Ru₃As (space group Pm3̄n, no. 223); HSE06 hybrid DFT; calculated band gap: 0.00 eV
SnTiVN₄ (space group Cmc2₁, no. 36); PBEsol+DMFT; calculated band gap: 0.00 eV
InGaS₃ (space group P6₁, no. 169); M08-SO; calculated band gap: 5.20 eV; vs measured: band gap 2.73 eV (imaging spectroscopic ellipsometry)
FeNiAg₂ (space group P4mm, no. 99); DFT-LDA; calculated band gap: 0.00 eV